Crystal, Symmetry, Method, V/N [Å^3/atom], experiment
rhombohedral TlMgVO4, "R3, No. 146", r2SCAN, 18.0, -
triclinic Ni7In2Si8O26, "P1, No. 1", r²SCAN+U, 10.2, -
rhombohedral KAgF2, "R-3m, No. 166", r2SCAN, 16.6, -
monoclinic Y3BiTe6, "Pm, No. 6", PBE, 36.6, -
monoclinic AgRuF7, "P21/m, No. 11", r²SCAN+rVV10, 14.6, AgRuF7 (P21/c): volume 14.41 Å³/atom (diffraction)
monoclinic YHf2NbO8, "Cm, No. 8", r2SCAN, 11.8, -
zinc-blende HgTe, -, r²SCAN+rVV10, 34.7, volume 34.01 Å³/atom (diffraction)
hexagonal CsHgBr3, "P63/mmc, No. 194", r2SCAN, 36.1, "CsHgBr3 (P32): volume 37.04 Å³/atom (296 K, diffraction)"
rhombohedral NaHF2, "R-3m, No. 166", PBE, 12.5, volume 11.98 Å³/atom (diffraction)
orthorhombic Mg2CrO4Br2, "Amm2, No. 38", PBE, 30.7, -
BaFe2O4, P21, r²SCAN+U, 16.3, BaFe2O4 (Cmc21): volume 15.47 Å³/atom (diffraction)
C4H4O4Br2, C2/c, r²SCAN+D4, 12.4, "volume 13.24 Å³/atom (298 K, diffraction)"